Computed values

Q: What does DFT (r2SCAN) give for BaCs2O6Sn2 (I4/mmm, tetragonal)?
A: The volume per atom is 19 Å^3/atom.

Task: estimate the r2SCAN+rVV10 result for ordered K0.5Na0.5SbS2 (C2, monoclinic).
Answer: volume per atom 26 Å^3/atom

Q: What does DFT (r2SCAN) give for Nb12BeAl4BC6 (P-6)?
A: The volume per atom is 14 Å^3/atom.

Q: What does DFT (PBEsol) give for Ba2Ni7S2Sb8Sc8 (P-4m2, tetragonal)?
A: The volume per atom is 21 Å^3/atom.

Q: What does DFT (PBEsol) give for Au2Nb2ReRu (Pmma, orthorhombic)?
A: The volume per atom is 16 Å^3/atom.

Task: estimate the HSEsol result for BCuHg23Mg7S32 (Cm, monoclinic).
Answer: volume per atom 24 Å^3/atom

Task: estimate the DFT (r2SCAN) result for Y6Ge4SiTe (Cmcm).
Answer: volume per atom 24 Å^3/atom

Task: estimate the hybrid DFT (HSE06) result for Mg6O8Ti (Cmcm, orthorhombic).
Answer: volume per atom 10 Å^3/atom

Q: What does DFT (r2SCAN) give for As11Mo15 (Cm, monoclinic)?
A: The volume per atom is 17 Å^3/atom.

Measurements on Cu2CdSiS4 (Pmn21) find a volume of 19.24 Å³/atom (diffraction).
Q: What does r2SCAN+rVV10 give for Cu2CdSiS4 (Pmn21)?
A: The volume per atom is 19 Å^3/atom.

Task: estimate the DFT (r2SCAN) result for Ni8GaSi15 (F-43m).
Answer: volume per atom 13 Å^3/atom

Experiment gives Ca4Al6O13 (I-43m) a volume of 15.12 Å³/atom (diffraction).
Task: estimate the DFT (r2SCAN) result for Ca4Al6O13 (I-43m).
Answer: volume per atom 15 Å^3/atom

Q: What does DFT (r2SCAN) give for AlNiSi3Te2Zr2 (C222_1, orthorhombic)?
A: The volume per atom is 19 Å^3/atom.

Q: What does DFT (r2SCAN) give for Al2Se5Zn2 (P2_1, monoclinic)?
A: The volume per atom is 24 Å^3/atom.

Q: What does DFT (r2SCAN) give for C7Na2Ta6 (P-3m1, trigonal)?
A: The volume per atom is 13 Å^3/atom.

Task: estimate the r2SCAN+rVV10 result for Sb3Se6Y7 (P-31m, trigonal).
Answer: volume per atom 29 Å^3/atom